First-principles data

Al4Te2SeS (P3m1), -0.8% biaxial strain in the (0001) plane
functional: DFT-LDA
calculated Eg (direct): 1.084 eV

WMoS2Se2 (Pm, no. 6), +3% biaxial strain in the (001) plane, other dimensions held
functional: GFN1-xTB (tight binding)
remark: doubtful: it relaxed to a cell whose proportions differ from the given one's by over 8%
calculated E_gap: 0.75 eV
measured: WMoS2Se2 (alloy, P63/mmc): optical gap 1.74 eV (nanostructure, UV-Vis absorbance)

chalcopyrite CuGaTe2 (I-42d), +1.5% uniaxial strain along [001]
functional: PET-MAD-S 1.6 (machine-learned potential)
cell volume per atom: 27.5 Å^3/atom

In4NSb3 (P-4m2)
functional: PBE+D3(BJ)
density of states N(E) averaged over approximately EF ± 0.2 eV: 0.206 states/eV per atom